At the SevenNet-l3i5 (machine-learned potential) level, Cr1 Cu1 Ga2 Ir2 Ti2 (P-4m2) shows a shear modulus (Hill average) of 29.36 GPa, a Young's modulus (Hill average) of 83.76 GPa, an elastic constant C11 of 264.3 GPa, an elastic constant C12 of 120.1 GPa, an elastic constant C13 of 187.3 GPa and an elastic constant C33 of 189.6 GPa.
At the DFT (LDA) level, Bi1 F6 In1 (R-3) shows an elastic constant C13 of 55.79 GPa, an elastic constant C33 of 80.35 GPa, an elastic constant C44 of 19.80 GPa, a Poisson's ratio (Hill average) of 0.401, a longitudinal speed of sound in a polycrystal of 3.590 km/s and a transverse speed of sound in a polycrystal of 1.457 km/s.
At the evGW@r2SCAN level, AlGaNb2O8 (Cm) (+1% uniaxial strain along [001]) shows a theoretical smallest direct gap of 6.643 eV.
At the DFT-PBEsol level, Ga1 Li2 Rh1 Sc4 (R-3m) shows a volume of 17.9 Å³/atom.
At the DFT (r2SCAN) level, Co1 Fe2 Ni8 (C2/m) shows a density of states within about 0.4 eV of the Fermi level of 0.795 states/eV per atom, a spin polarisation near the Fermi level of -64.24 % and a largest spin moment on one atom of 3.004 μB.
According to PET-OMAD-S (machine-learned potential), Ca5 Ni2 S12 Sr3 (R32) (-2.4% biaxial strain in the (11-20) plane) has an energy relative to the unstrained cell of 7.382 meV/atom and a mean in-plane stress, positive in tension of -2.426 GPa.
According to SCAN+rVV10, SiO2 (silica) (I41/amd) (started as anatase) has a theoretical smallest direct gap of 7.945 eV. In experiments on SiO2 (P42/mnm), the optical gap is 8.75 eV (single crystal, 290 K, optical absorption threshold).
According to DFT (r2SCAN), Ag6 As1 O8 P1 (R3) (-4.5% biaxial strain in the (10-10) plane) has a lattice constant c of 10.10 Å, a density of 6.666 g/cm³, a mean distance to the nearest neighbour of 1.865 Å, a shortest distance from Ag to its first shell of neighbours of 2.233 Å, a longest distance from Ag to its first shell of neighbours of 2.626 Å and a strain normal to the (10-10) plane of 6.931 %.